SevenNet-l3i5+D3(BJ) (machine-learned potential) run on Zn4SnSiO8 (I-4) finished: bulk modulus = 109 GPa
PET-OMat-S (machine-learned potential) run on cubic indium nitride (F4̄3m) finished: bulk modulus = 120 GPa; vs measured: InN (wurtzite, P63mc): bulk modulus = 144 GPa (X-ray diffraction)
GGA-PBE run on B2 cobalt aluminide finished: bulk modulus = 181 GPa; vs measured: bulk modulus = 162 GPa
SevenNet-0 (machine-learned potential) run on orthorhombic TiVSi₄ (Amm2) finished: bulk modulus = 144 GPa
SevenNet-l3i5 (machine-learned potential) run on tetragonal Ti₂MnRu (P4/mmm) finished: bulk modulus = 177 GPa
MACE-MPA-0 (machine-learned potential) run on trigonal Ni₃Ag₂Cu₃Al₄ (P3m1) finished: bulk modulus = 118 GPa
MACE-MPA-0 (machine-learned potential) run on monoclinic TiNbGe₂Si₂ (C2) finished: bulk modulus = 173 GPa
GGA-PBE run on face-centered cubic platinum finished: bulk modulus = 253 GPa; vs measured: bulk modulus = 280.1 GPa (single crystal, adiabatic)